DFT results

* WTaO4 (tungsten tantalum oxide) (space group P-42_1m, No. 113): SevenNet-l3i5 (machine-learned potential) (remark: doubtful: it relaxed to a cell whose proportions differ from the given one's by over 8%) volume 12.6 Å³/atom
* ordered In0.5Al0.25Ga0.25As0.75Sb0.25 (space group Pmm2, No. 25), Pb atom occupying an In lattice site, 1 in 8: PBEsol (remark: doubtful) substitution energy 1.20 eV
* PtNiGeSi (space group Pmn2_1, No. 31), (100) surface plane, 5.3 Å film: SevenNet-l3i5 (machine-learned potential) surface energy 1.24 J/m2
* calcite-type InBO3 (space group R-3c): SevenNet-0 (machine-learned potential) volume 10.9 Å³/atom [expt.: volume 10.36 Å³/atom (296 K, diffraction)]
* AlTaO4 (space group C2/m), (001) surface, 6.2 Å film: PBE0@PBE theoretical band gap 6.96 eV
* Pt3NiSiGe3 (space group Pm, No. 6), Pd atom occupying a Pt lattice site (next to 4 Ge, 4 Pt and 2 Si), 8.33% Pd: r²SCAN+rVV10 density of states within about 0.4 eV of the Fermi level 0.294 states/eV per atom
* ilmenite-type MgSnO3 (space group R-3), Al substituting for Sn, 25% Al: HSE06 theoretical widest gap near the Fermi level 4.275 eV, theoretical gap between filled and empty levels 0.000 eV, net spin moment of the cell 1 μB, largest spin moment on one atom 0.209 μB [expt.: MgSnO3 (phase not stated): optical gap 3.38 eV (film, direct allowed, spray-deposited from 1:1 Mg:Sn solution, annealed at 500 C, Tauc plot)]
* ordered Ga0.6Al0.4P (space group Cm, No. 8), neutral Ga on the Al site (site 1 of 2), 30-atom cell, from the pure elements: r2SCAN (remark: doubtful: it includes the strain energy of another functional's geometry) formation energy 0.50 eV
* SnSi3C4 (space group P3m1), Ge substituting for Si (site 2 of 3), 1 in 12: LDA (remark: doubtful: it includes the strain energy of another functional's geometry) substitution energy 1.30 eV
* CeFeNiSi (cerium iron nickel silicide) (space group Cmcm, No. 63): PBE volume 16.3 Å³/atom
* Ti2TaVSi8 (titanium tantalum vanadium silicide) (space group C222, No. 21): WC (remark: doubtful: it includes the strain energy of another functional's geometry) energy of mixing from TiVSi4 and TiTaSi4 in the F222 structure 1.576 meV/atom
* yttrium oxide (space group R-3c, No. 167), (0001) surface plane, 10.0 Å film: HSE06@PBE ionization potential 4.79 eV